cesium potassium sulfide CsKS (P4_2/mmc)
functional: DFT-r2SCAN
remark: without LO-TO splitting
highest zone-center phonon: 179 cm⁻¹

Be2Hg2ZnS5 (I-4m2)
functional: DFT-PBEsol
calculated band gap: 1.01 eV

F6 In1 Mg1 Tl1 Zn1 (F-43m)
functional: DFT-PBEsol
volume: 13.7 Å³ per atom

platinum silver boride Pt2AgB (P-3m1)
functional: DFT-PBEsol
phonon-limited resistivity at 300 K: 16.7 μΩ cm

Cd1 P1 Sb1 (C2)
functional: DFT-PBEsol
bulk modulus: 40 GPa

Ag2 Ge1 Se2 Te2 Zn1 (C2)
functional: SevenNet-0 (machine-learned potential)
remark: without LO-TO splitting
highest zone-center phonon: 217 cm⁻¹

calcium copper nitride Ca2CuN2 (I4/mmm)
functional: DFT-PBEsol
calculated band gap: 0.00 eV

Ag2 B2 S1 Se3 (C2)
functional: DFT-r2SCAN
static dielectric constant: 10.3

nickel gold silicide Ni2AuSi (P4/mmm), at the lattice parameters of Ni2AuGa
functional: SCAN
mean Fermi velocity: 3.289 10⁵ m/s

Br2 I1 La1 (R-3m)
functional: r²SCAN+D3(BJ)
volume: 34.1 Å³ per atom

intermetallic Ti2MnVPt4 (Cmmm)
functional: DFT-r2SCAN
formation energy: -0.84 eV per atom

monoclinic zinc tungstate, uniaxial strain ε = -2.4% along [001]
functional: DFT-r2SCAN
remark: without LO-TO splitting
highest zone-center phonon: 903 cm⁻¹
measured: unstrained ZnWO4 (wolframite, monoclinic, P2/c): highest zone-centre phonon = 908 cm⁻¹ (powder, 300 K, Raman scattering)

barium tungsten oxide Ba2WO5 (Pnma), uniaxial strain ε = +3% along [001]
functional: r²SCAN+D3(BJ)-ATM+SOC
volume: 15.4 Å³ per atom

Al4 As1 P2 Sb1 (Amm2), (001) biaxial strain, ε = -0.75%
functional: M06-2X
calculated smallest direct gap: 3.442 eV

aluminum monotelluride (R-3m)
functional: GW (G0W0 from PBEsol)
calculated smallest direct gap: 2.428 eV

lead bismuth selenide Pb3Bi2Se6 (R-3m)
functional: GFN1-xTB (tight binding)
volume: 25.9 Å³ per atom